Calculated properties

crystal	symmetry	case	functional	remark	result	measured
Lu₆Si₄O₁₇	P2/c	-	HSE06	-	electronic dielectric constant 3.12; index of refraction 1.77; birefringence 0.025; below-bandgap Fresnel reflectance 0.077; clamped-ion polarisability 33.9 Å³ per formula unit	-
ZrAuIn	F-43m	at 300 K	r²SCAN	-	phonon thermal conductivity 13 W/(m·K); isotopically pure κph 13 W/(m·K); κph with boundary scattering for 100 nm grains 6.6 W/(m·K); lattice contribution to the thermal diffusivity 7.2 mm²/s; isochoric volumetric heat capacity 1.77 MJ/(m³ K); Cv-weighted anharmonic phonon linewidth as % of frequency 0.53	-
CrH2P3O10·2H2O	P2/c	-	r2SCAN+U+rVV10 and HSE06	-	ν of the strongest IR band 2305 cm⁻¹; maximum IR mode intensity 4745 km/mol; total IR intensity 24525 km/mol; max. polar LO freq. 3754 cm⁻¹	-
In₂Te₃	Cc	-	r2SCAN and r2SCAN+rVV10	-	maximum Pockels coefficient r_max 21.5 pm/V; maximum electro-optic figure of merit n³r 599 pm/V; maximum n³r/ε with ε along the applied field 38.5 pm/V	-
RbNa₂NbO₄	I4̄2m	-	r²SCAN	without LO-TO splitting	highest phonon wavenumber at q = 0 (without LO–TO splitting) 809 cm⁻¹	-
Ba₂SiS₄	Pnma	electron carriers	r2SCAN + SOC	-	Seebeck coefficient α for a doping density of 1e+18/cm³ at 900 K -692 μV/K; Seebeck coefficient α for a doping density of 1e+19/cm³ at 900 K -494 μV/K; Seebeck coefficient α for a doping density of 1e+20/cm³ at 900 K -299 μV/K; Seebeck coefficient α for a doping density of 1e+21/cm³ at 900 K -131 μV/K	-
Ta₄NbRh	Cmmm	-	PBEsol + SOC	-	λ 0.26; percentage of the electron-phonon coupling constant λ from the three lowest branches 20 %; Tc 0.00 K; Tc^aniso 0.00 K; electronic specific heat coefficient γ including electron-phonon enhancement 9.3 mJ/(K² mol of formula units); spin-summed density of states at the Fermi energy 0.52 per eV per atom	-
Ba2ErRuO6	Fm-3m	at 600 K	r²SCAN	-	frequency below which phonons contribute 50% of κL 78 cm⁻¹; frequency below which phonons contribute 90% of κL 193 cm⁻¹	-
Gd₃BiO₇	P1̄	temp. 300 K	r²SCAN	-	κL ∥ a (within one 100 nm grain) 2.0 W/(m·K); b-axis lattice thermal conductivity of a single 100 nm grain 2.2 W/(m·K); lattice thermal conductivity along the c axis within a single 100 nm grain 2.3 W/(m·K)	-
Ni₃PdSi₄	P2₁/m	-	r²SCAN	-	room-temperature resistivity 14.0 μΩ cm	-
SmCuW₂O₈	P1̄	-	r²SCAN	-	static dielectric constant 14.2	-
Cs₃CoBr₅	I4/mcm	-	r2SCAN+U+rVV10 and HSE06	-	ν of the strongest IR band 240 cm⁻¹; maximum IR mode intensity 163 km/mol; total IR intensity 495 km/mol; max. polar LO freq. 256 cm⁻¹	-
BaGa₄	I4/mmm	-	r²SCAN	without LO-TO splitting	highest phonon wavenumber at q = 0 (without LO–TO splitting) 191 cm⁻¹	-
SrMn₂As₂	I4/mmm	temp. 600 K	r²SCAN	-	v_median of heat carriers along the axis of smallest κ 1.8 km s⁻¹; κ-weighted median phonon lifetime for transport along the least conductive direction 4.7 ps	-
Nb4B3C2	Cmcm	-	r²SCAN	-	volume 10.6 Å3/atom	volume = 10.55 Å³/atom (diffraction)
Ge₂TeSe	R3̄m	electron carriers	r2SCAN + SOC	The undoped crystal's own electrons and holes change the coefficient by 10 μV/K or more up to 10¹⁸ per cm³ at 300 K, up to 10¹⁹ at 600 K and up to 10²⁰ at 900 K, and the second set's often at heavier doping and lower temperature too. Those values, of which some even have their sign reversed, hang on the gap, and on giving electrons and holes the same relaxation time. r2SCAN usually makes a gap too narrow. HSE06 gives these bands a gap of 0.44 eV	Seebeck coefficient α for a doping density of 1e+18/cm³ at 300 K -365 μV/K; Seebeck coefficient α for a doping density of 1e+19/cm³ at 300 K -233 μV/K; Seebeck coefficient α for a doping density of 1e+20/cm³ at 300 K -144 μV/K; Seebeck coefficient α for a doping density of 1e+21/cm³ at 300 K -92 μV/K	-